Computed values

Compound  Symmetry  System  Theory  Remark  Result  measured
(010) Mo5B5Sb surface  Cmmm  -  the study of adsorption in HSE06+D4 (starting from r2SCAN's structures)  -  energy change on oxygen adsorption using the HSE06 hybrid functional with Grimme's D4 dispersion 1.21 eV  -
Y3SnC  Pm-3m  -  r2SCAN+rVV10  -  calculated band-gap energy 0.0 eV  -
Ce3SiN4  I4/mcm  -  DFT-r2SCAN  -  density ρ 7.03 g/cm^3; signed distance to the hull of all other phases (positive above) 104 meV per atom; cohesive energy of the solid 5.96 eV atom⁻¹; density of states at the Fermi level 0.57 per eV per atom  -
TlAgV2O7  C2  -  DFT-HSE06  -  V/N 15 Å³ per atom  -
Li2CuI3  Cmc21  -  DFT-HSE06  -  calculated direct band gap 4.19 eV  -
Al2Zn2Ir5NaAs  I4/mmm  -  DFT-r2SCAN  -  calculated band-gap energy 0.0 eV  -
(10-11) Zr2Sr4GeSiO12 surface  R-3  -  DFT-r2SCAN  -  surface energy per unit area 1.3 J/m2  -
VSi4  C222  -  DFT-r2SCAN  -  V/N 15 Å³ per atom  -
Y7Zr8N16  R-3m  (0001) surface  DFT-PBEsol  -  E_vac − EF 6.6 eV  -
Mg7LiB16  P6/mmm  -  DFT-r2SCAN  -  net spin moment 0.0 μB per atom  -
Cr3Au2O12  I41/a  -  r2SCAN+U  -  net spin moment 0.0 μB per atom  -
LiYCuAl  F-43m  -  DFT-r2SCAN  -  enthalpy of formation -0.4 eV atom⁻¹  -
Zn2CdF6  Pnma  -  DFT-r2SCAN  -  enthalpy of formation -2.5 eV atom⁻¹  -
Mo6Mg5O15  I-4m2  -  DFT-r2SCAN  -  enthalpy of formation -2.3 eV atom⁻¹  -
NiMnGe2O6  R-3  -  r2SCAN+U  -  largest site-resolved magnetic moment 4.15 Bohr magnetons; μ0M 0.00 T; energy change from FM to the most stable non-FM ordering -24 meV per magnetic atom  -
CaTh2N3F  R-3m  -  DFT-HSE06  -  calculated band-gap energy 2.2 eV  -
Pt4Si7  Pnma  -  DFT-r2SCAN  -  bulk elastic modulus 146 GPa  -
Fe  Im-3m  spin polarisation off  DFT-r2SCAN  -  V/N 10 Å³ per atom  Fe (Im-3m): volume = 11.73 Å³/atom (diffraction)
Fe6Sn2B  P-62m  (11-20) surface  DFT-r2SCAN  -  surface energy per unit area 1.2 J/m2  -
Cs6KBi3F20  Fmm2  (111) surface  r2SCAN+rVV10  perhaps lowered by a distortion  surface energy per unit area 0.2 J/m2  -
In2Sc9N8  R-3m  spin polarisation off  r2SCAN+rVV10  -  enthalpy of formation -1.9 eV atom⁻¹  -
(150) Mo2VB4 surface  Immm  -  DFT-r2SCAN  -  E_vac − EF 4.7 eV  -
TaW3B4  Pm  -  DFT-r2SCAN  -  net spin moment 0.0 μB per atom  -
TaCoB  Pnma  (001) surface  DFT-r2SCAN  -  surface energy per unit area 3.4 J/m2  -